{"compound": "RuAg", "space_group": "P4/mmm, tetragonal", "method": "WC", "average volume per atom [Å³/atom]": 15}
{"compound": "Ni4Co5Ir", "space_group": "P3m1, trigonal", "method": "SevenNet-0 (machine-learned potential)", "average volume per atom [Å³/atom]": 11}
{"compound": "Al4In3LiCa2", "space_group": "P-4m2, tetragonal", "method": "mBEEF", "average volume per atom [Å³/atom]": 23}
{"compound": "LiTaO3", "space_group": "Pnma", "system": "at 6 GPa", "method": "PET-OMat-S (machine-learned potential)", "average volume per atom [Å³/atom]": 10, "measured": "LiTaO3 (R3c) at ambient pressure: volume 10.57 Å³/atom (293 K, diffraction)"}
{"compound": "Cu2SnBi", "space_group": "P-6m2", "method": "DFT (PBEsol)", "average volume per atom [Å³/atom]": 20}
{"compound": "HfCuN2", "space_group": "I41/amd, tetragonal", "method": "r2SCAN meta-GGA", "average volume per atom [Å³/atom]": 11}
{"compound": "NbSn2AlO6", "space_group": "Amm2, orthorhombic", "method": "DFT (PBEsol)", "average volume per atom [Å³/atom]": 12}
{"compound": "SnHg3Pb2S6", "space_group": "P3m1, trigonal", "method": "M06-SX", "average volume per atom [Å³/atom]": 24}